## GdY2Zn6Al6 [Fmmm]
PBEsol results
bulk modulus: 89 GPa

## tetragonal NiIn<sub>4</sub>Ag [P4/mmm]
MACE-MPA-0 (machine-learned potential) results
remark: without LO-TO splitting
highest zone-center phonon frequency: 130 cm⁻¹

## tetragonal RuNi<sub>2</sub>Pt<sub>2</sub>Pd [P4/mmm], biaxial ε<sub>∥</sub> = +1%, (001) plane
WC results
density of states within about 0.2 eV of the Fermi level: 1.544 states/eV per atom
spin polarisation near the Fermi level: -38.38 %
largest spin moment on one atom: 0.550 μB

## orthorhombic Mg<sub>2</sub>Hg<sub>2</sub>S<sub>3</sub>Se [Cmm2], at the lattice parameters of Mg<sub>2</sub>Cd<sub>2</sub>S<sub>3</sub>Se
HSE06 results
calculated smallest direct gap: 1.882 eV

## α-sodium monouranate, +4.5% shear deformation between [010] and [100]
r²SCAN+D4 results
mean electronic relative permittivity: 3.581
long-wavelength refractive index (mean over directions): 1.892

## trigonal LaAg<sub>3</sub>Sb<sub>2</sub> [P-3m1], +3.38% shear deformation between [1-100] and [11-20]
HSE06 results
remark: doubtful: the gap is so narrow that the bands may be crossed or inverted
calculated band gap: 0.1 eV

## orthorhombic magnesium metagermanate [Pbca], biaxial ε<sub>∥</sub> = -2.25%, (001) plane
HSE06 results
remark: without LO-TO splitting
highest zone-center phonon frequency: 943 cm⁻¹
experiment: unstrained MgGeO3 (Pbca): highest zone-centre phonon 903 cm⁻¹ (powder, micro-Raman spectroscopy)

## TaNbSi2P2 [Pm]
PBEsol results
remark: doubtful: the cell's symmetry or starting geometry may have kept it from a lower structure
density: 6.680 g/cm³
lattice constant a: 7.904 Å
lattice constant b: 3.173 Å
lattice constant c: 8.682 Å
β of the conventional cell: 116.5 °

## Nb2MoS6, sheet
r2SCAN results
work function: 6.2 eV

## CeZnIn [P63/mmc], +2.25% biaxial strain in the (11-20) plane
PBEsol results
spin polarisation near the Fermi level: 59.40 %
largest spin moment on one atom: 0.730 μB
energy relative to the unstrained cell: 7.841 meV/atom
mean in-plane stress, positive in tension: 2.307 GPa

## monoclinic Cu<sub>2</sub>HgTiSe<sub>2</sub>Te<sub>2</sub> [C2]
MACE-MPA-0 (machine-learned potential) results
volume: 27 Å³ per atom

## rhombohedral PdHg<sub>2</sub>Zn<sub>2</sub> [R-3m]
PBEsol+SOC results
volume: 17 Å³ per atom

## Ce2Pt4ZnSn3 [P-4m2]
LDA results
density of states within about 0.2 eV of the Fermi level: 2.538 states/eV per atom
spin polarisation near the Fermi level: 69.34 %
largest spin moment on one atom: 0.724 μB

## rhombohedral GaAl<sub>3</sub>BP<sub>5</sub> [R3m], biaxial ε<sub>∥</sub> = -1%, (10-10) plane
HSE06 results
calculated smallest direct gap: 1.796 eV

## rhombohedral LuCuO<sub>2</sub> [R-3m], uniaxial [1-100] strain of -2.4%
PBEsol results
energy relative to the unstrained cell: 4.430 meV/atom
uniaxial stress, positive in tension: -3.725 GPa

## tetragonal Mg<sub>4</sub>Ta<sub>2</sub>Ni<sub>3</sub>Pd<sub>3</sub> [P4/mmm]
r²SCAN+rVV10 results
density of states within about 0.4 eV of the Fermi level: 0.503 states/eV per atom